In experiments on unstrained MgSe (zincblende, F-43m), the band gap is 4.0 eV. B3 MgSe (biaxially strained by +2.4% in the (111) plane) was studied in DD-r2SCANH, where its calculated band gap E_g equals 4.25 eV.

Within vdW-DF-C09, Mg6CdO7 [Immm] is found to have a calculated band gap E_g of 2.57 eV.

Hf2Ta3VC4 [C2] was studied in HISS+SOC, where its calculated band gap E_g equals 0.00 eV.

InAl3PSb3 [R3m] (-3% strain along [11-20], no Poisson relaxation) was studied in DFT-LDA, where its calculated band gap E_g equals 0.29 eV.

Ti3NbC4 [R-3m] was studied in HSE06 hybrid DFT, where its calculated band gap E_g equals 0.00 eV.

Experiment gives MgGeO3 (Pbca) an optical gap of 5.68 eV (polycrystal, 295 K, diffuse reflectance). post-perovskite MgGeO3 was studied in r2SCAN50, where its calculated band gap E_g equals 8.36 eV.

Within DFT (PBEsol), In5GaS8 [I-4] (under uniaxial strain of -2% in the [110] direction) is found to have a calculated band gap E_g of 0.00 eV.

Zn2HgAsI3 [Pm] (biaxially strained by +2.4% in the (010) plane) was studied in HSE06 hybrid DFT, where its calculated band gap E_g equals 1.55 eV.

Within LAK, AgPS [Pnma] is found to have a calculated band gap E_g of 0.66 eV.

Rh2PtCoAl4 [R-3m] was studied in OFR2, where its calculated band gap E_g equals 0.00 eV.

FeIn3 [P42/mnm] was studied in r2SCAN+rVV10, where its calculated band gap E_g equals 0.33 eV.

Within HSEsol, V2Al [I4/mmm] is found to have a calculated band gap E_g of 0.00 eV.

Measurements on ZnS (P63mc) find a band gap of 3.83 eV (8H). 8H-ZnS was studied in GW (G₀W₀@r2SCAN), where its calculated band gap E_g equals 3.65 eV.

Hf3TiRu2Pt2Sb4 [C2] was studied in HSE06 hybrid DFT, where its calculated band gap E_g equals 1.57 eV.

In the lab, WO3 (hexagonal, P6/mmm) shows an optical gap of 3.17 eV (nanostructure, hydrothermal nanosheet film grown with 20% ethanol, UV-Vis Tauc plot). hexagonal WO3 [P6/mmm] was studied in HSE06 hybrid DFT, where its calculated band gap E_g equals 1.78 eV.

Within HSE06 hybrid DFT, Au3Al [P63/mmc] is found to have a calculated band gap E_g of 0.00 eV.